{"formula": "TaCu2", "sg": "No. 194", "xc": "PET-OMat-S (machine-learned potential)", "remark": "without LO-TO splitting", "highest zone-center phonon [cm⁻¹]": 229}
{"formula": "AuInSn", "sg": "No. 216", "xc": "PET-OMAD-S (machine-learned potential)", "remark": "without LO-TO splitting", "highest zone-center phonon [cm⁻¹]": 116}
{"formula": "MgCd2Se3", "sg": "No. 36", "case": "-2% biaxial strain in the (001) plane", "xc": "PET-OMAD-S (machine-learned potential)", "remark": "without LO-TO splitting", "highest zone-center phonon [cm⁻¹]": 286}
{"formula": "AgCuHgPbTe4", "sg": "I-4", "case": "on the lattice of AgCuHgGeTe4", "xc": "r2SCAN", "remark": "without LO-TO splitting", "highest zone-center phonon [cm⁻¹]": 198}
{"formula": "CsMgI3", "sg": "No. 194", "xc": "PBEsol", "remark": "without LO-TO splitting", "highest zone-center phonon [cm⁻¹]": 273}
{"formula": "3R-NbS2", "case": "+0.75% shear strain between [11-20] and [1-100]", "xc": "HSE06+D3(BJ)", "remark": "without LO-TO splitting", "highest zone-center phonon [cm⁻¹]": 411, "experiment": "unstrained NbS2 (3-layer polytype, R3m): highest zone-centre phonon 450 cm⁻¹ (Raman spectroscopy)"}
{"formula": "Ti4TaCo3", "sg": "No. 123", "case": "+1.6% uniaxial strain along [110]", "xc": "PBEsol", "remark": "without LO-TO splitting", "highest zone-center phonon [cm⁻¹]": 325}
{"formula": "RbVI3", "sg": "P63/mmc", "case": "on the lattice of CsVI3", "xc": "HSE06", "remark": "without LO-TO splitting", "highest zone-center phonon [cm⁻¹]": 225}
{"formula": "cubic Mn2RuSn", "sg": "No. 216", "xc": "PET-OMat-S (machine-learned potential)", "remark": "without LO-TO splitting", "highest zone-center phonon [cm⁻¹]": 221}
{"formula": "HfSnGe2O8", "sg": "No. 8", "xc": "SevenNet-0+D3(BJ) (machine-learned potential)", "remark": "without LO-TO splitting", "highest zone-center phonon [cm⁻¹]": 779}
{"formula": "CdZn3S3Te", "sg": "P3m1", "case": "at 1 GPa", "xc": "HSE06", "remark": "without LO-TO splitting", "highest zone-center phonon [cm⁻¹]": 338}
{"formula": "AlB2-type HfB2", "sg": "No. 191", "case": "+2.25% biaxial strain in the (10-10) plane, other dimensions held", "xc": "r2SCAN", "remark": "without LO-TO splitting", "highest zone-center phonon [cm⁻¹]": 804}
{"formula": "CaPdNiP2", "sg": "I-4m2", "case": "+2.4% uniaxial strain along [001]", "xc": "HSE06", "remark": "without LO-TO splitting", "highest zone-center phonon [cm⁻¹]": 402}
{"formula": "Rb2In2PbSn", "sg": "No. 99", "case": "+1.8% shear strain between [001] and [110]", "xc": "PBEsol", "remark": "without LO-TO splitting", "highest zone-center phonon [cm⁻¹]": 135}
{"formula": "Fr2MoCuI6", "sg": "No. 225", "case": "at 1.5 GPa", "xc": "r2SCAN", "remark": "not the ground state; without LO-TO splitting", "highest zone-center phonon [cm⁻¹]": 173}
{"formula": "GeSiS4", "sg": "I-4", "xc": "PET-OMat-S (machine-learned potential)", "remark": "without LO-TO splitting", "highest zone-center phonon [cm⁻¹]": 508}
{"formula": "InAl4P5", "sg": "No. 160", "xc": "PET-OMAD-S (machine-learned potential)", "remark": "without LO-TO splitting", "highest zone-center phonon [cm⁻¹]": 462}
{"formula": "PbSe2", "sg": "No. 140", "case": "+0.75% biaxial strain in the (001) plane", "xc": "PBEsol", "remark": "without LO-TO splitting", "highest zone-center phonon [cm⁻¹]": 258}
{"formula": "ZrS3", "sg": "No. 11", "case": "+3% uniaxial strain along [010]", "xc": "r²SCAN+D3(BJ)", "remark": "without LO-TO splitting", "highest zone-center phonon [cm⁻¹]": 542, "experiment": "unstrained ZrS3 (ZrSe3 type, P21/m): highest zone-centre phonon 530 cm⁻¹ (Ag mode, S-S pair stretch, Raman)"}
{"formula": "Rh3In", "sg": "No. 221", "xc": "PBEsol", "remark": "without LO-TO splitting", "highest zone-center phonon [cm⁻¹]": 224}
{"formula": "Cs2CdCl2Br2", "sg": "No. 139", "xc": "WC", "remark": "without LO-TO splitting", "highest zone-center phonon [cm⁻¹]": 219}
{"formula": "BaZrPt", "sg": "No. 129", "xc": "PBEsol", "remark": "without LO-TO splitting", "highest zone-center phonon [cm⁻¹]": 209}
{"formula": "YZrAl4", "sg": "F-43m", "xc": "SOGGA", "remark": "without LO-TO splitting", "highest zone-center phonon [cm⁻¹]": 451}
{"formula": "MgAg2TiSe4", "sg": "I-4", "case": "+1.5% shear strain between [110] and [001]", "xc": "r2SCAN", "remark": "without LO-TO splitting", "highest zone-center phonon [cm⁻¹]": 322}
{"formula": "TiPt6Pd", "sg": "No. 123", "case": "+1% biaxial strain in the (001) plane", "xc": "HSE06", "remark": "without LO-TO splitting", "highest zone-center phonon [cm⁻¹]": 196}
{"formula": "Ga2Al3O8", "sg": "No. 12", "xc": "r2SCAN", "remark": "without LO-TO splitting", "highest zone-center phonon [cm⁻¹]": 785}
{"formula": "wurtzite CdO", "case": "+1.5% biaxial strain in the (10-10) plane", "xc": "PBEsol", "remark": "without LO-TO splitting", "highest zone-center phonon [cm⁻¹]": 439, "experiment": "unstrained CdO (rocksalt, Fm-3m): highest zone-centre phonon 262 cm⁻¹ (infrared measurements)"}
{"formula": "Hg6S5Te", "sg": "No. 156", "xc": "PET-OMat-S (machine-learned potential)", "remark": "without LO-TO splitting", "highest zone-center phonon [cm⁻¹]": 267}
{"formula": "Sr2CaInO", "sg": "No. 123", "xc": "PBEsol", "remark": "without LO-TO splitting", "highest zone-center phonon [cm⁻¹]": 315}
{"formula": "β-Si3N4", "sg": "P63/m", "case": "+3.38% shear strain between [0001] and [11-20]", "xc": "LDA", "remark": "without LO-TO splitting", "highest zone-center phonon [cm⁻¹]": 1056, "experiment": "unstrained Si3N4 (beta, P63/m): highest zone-centre phonon 1045 cm⁻¹ (ceramic, 300 K, micro-Raman)"}
{"formula": "SrPdPt2O6", "sg": "Cmmm", "xc": "MACE-MPA-0 (machine-learned potential)", "remark": "without LO-TO splitting", "highest zone-center phonon [cm⁻¹]": 577}
{"formula": "MgAg2SiS4", "sg": "No. 121", "case": "at 2 GPa", "xc": "PBEsol", "remark": "without LO-TO splitting", "highest zone-center phonon [cm⁻¹]": 510}